First-principles data

Calculations on InPS4 in I-4 with r2SCANh yield a lattice constant a of 5.746 Å and a lattice constant c of 9.044 Å. As measured, it has a = 5.6 Å (tetragonal).
With SCAN, we obtain for monoclinic CuF2 in P21/c a lattice constant a of 3.326 Å, a lattice constant b of 4.503 Å, a lattice constant c of 5.294 Å and a cell angle β of 120.70 degrees. As measured, CuF2 (P21/c) has a = 3.294, b = 4.568, c = 5.358 Å (4.2 K, neutron powder diffraction, on the paper's own axes).
With PBE, we obtain for columbite nickel niobate a lattice constant a of 14.117 Å, a lattice constant b of 5.744 Å and a lattice constant c of 5.051 Å. Measurements on it find a = 14.023, b = 5.677, c = 5.018 Å (columbite, orthorhombic, 300 K, Pbcn setting, powder XRD, on the paper's own axes).
With LDA, we obtain for Co2VGa in Fm-3m a lattice constant a of 5.624 Å. Experimentally, Co2VGa (Fm-3m) has a = 5.779 Å (Heusler).
Calculations on ytterbium hexaboride in Pm-3m with r2SCAN yield a lattice constant a of 4.111 Å. Experimentally, YbB6 (Pm-3m) has a = 4.14 Å (cubic).
With r2SCAN0, we obtain for Aurivillius-phase strontium bismuth niobate in Cmc2_1 a lattice constant a of 24.850 Å, a lattice constant b of 5.540 Å and a lattice constant c of 5.566 Å. Experimentally, it has a = 25, b = 5.506, c = 5.506 Å (diffraction, on the paper's own axes).
With r2SCAN+rVV10, we obtain for yttrium chloride in C2/m a lattice constant a of 6.855 Å, a lattice constant b of 11.826 Å, a lattice constant c of 6.332 Å and a cell angle β of 110.98 degrees. In the lab, it shows a = 6.92, b = 11.94, c = 6.44 Å (diffraction, on the paper's own axes).
Calculations on Pb4(BO3)2(SO4) in P2_1/c with HSE06 yield a lattice constant a of 7.045 Å, a lattice constant b of 16.062 Å and a lattice constant c of 9.583 Å.
Calculations on CsYHgSe3 in Cmcm with vdW-DF2 yield a lattice constant a of 4.423 Å, a lattice constant b of 16.400 Å and a lattice constant c of 11.477 Å. Experiment gives it a = 4.223, b = 15.839, c = 10.997 Å (153 K, diffraction, on the paper's own axes).
With PBE0, we obtain for cubic dysprosium oxide a lattice constant a of 10.598 Å. In experiments on it, a = 10.65 Å (D5_3 (bixbyite type), diffraction).
With B3LYP, we obtain for orthorhombic barium iodide a lattice constant a of 9.097 Å, a lattice constant b of 5.607 Å and a lattice constant c of 11.184 Å. In the lab, it shows a = 8.922, b = 5.304, c = 10.695 Å (quoted from Brackett et al., on the paper's own axes).
Calculations on Ti3SiC2 in P63/mmc with PBE0 yield a lattice constant a of 3.047 Å and a lattice constant c of 17.575 Å. Experiment gives Ti3SiC2 (P63/mmc) a = 3.07, c = 17.67 Å.
Calculations on tetragonal cerium dicarbide in I4/mmm with r2SCAN0 yield a lattice constant a of 3.892 Å and a lattice constant c of 6.466 Å. Experiment gives CeC2 (I4/mmm) a = 3.875 Å (5 K, neutron powder diffraction).
With SCAN, we obtain for cubic GaMo4S8 a lattice constant a of 9.776 Å. In experiments on it, a = 9.74 Å (diffraction).
With B3LYP, we obtain for hexagonal Ce3Al a lattice constant a of 7.289 Å and a lattice constant c of 5.492 Å. As measured, it has a = 7.05, c = 5.462 Å (α, A3).
Calculations on cesium chromate in Pnma with B3LYP yield a lattice constant a of 8.597 Å, a lattice constant b of 6.478 Å and a lattice constant c of 11.532 Å. Experiment gives it a = 8.363, b = 6.226, c = 11.135 Å (diffraction, on the paper's own axes).
With r2SCAN+D3, we obtain for Sr-122 in I4/mmm a lattice constant a of 3.948 Å and a lattice constant c of 12.531 Å. When SrFe2As2 (I4/mmm) is measured, a = 3.924, c = 12.364 Å (diffraction).
Calculations on tungsten tetraboride in P6_3/mmc with rVV10 yield a lattice constant a of 2.966 Å and a lattice constant c of 11.037 Å.
With r2SCAN+rVV10, we obtain for α-phosphorus sesquisulfide in Pnma a lattice constant a of 10.435 Å, a lattice constant b of 9.567 Å and a lattice constant c of 13.736 Å. Experiment gives P4S3 (Pnma) a = 10.456, b = 9.548, c = 13.625 Å (diffraction, on the paper's own axes).
Calculations on MnP-type rhodium germanide with BEEF-vdW yield a lattice constant a of 5.751 Å, a lattice constant b of 3.333 Å and a lattice constant c of 6.545 Å. As measured, it has a = 5.704, b = 3.215, c = 6.504 Å (orthorhombic MnP-type, Pnma setting, single crystal X-ray diffraction, on the paper's own axes).
Calculations on calcium metatantalate in Pnma with r2SCAN+D3 yield a lattice constant a of 11.063 Å, a lattice constant b of 7.485 Å and a lattice constant c of 5.340 Å. When it is measured, a = 11.068, b = 7.505, c = 5.378 Å (diffraction, on the paper's own axes).
With PBE, we obtain for zinc bromide in I4_1/acd (remark: it relaxed far from the starting structure) a lattice constant a of 12.787 Å and a lattice constant c of 21.436 Å. When it is measured, a = 11.434, c = 21.8 Å.
With revPBE, we obtain for Nb3Ir in Pm-3n a lattice constant a of 5.182 Å. In the lab, it shows a = 5.135 Å (experimental value quoted from ICSD 640833).
With r2SCAN0, we obtain for EuRu4Sb12 in Im-3 a lattice constant a of 9.257 Å. In experiments on it, a = 9.282 Å (X-ray diffraction).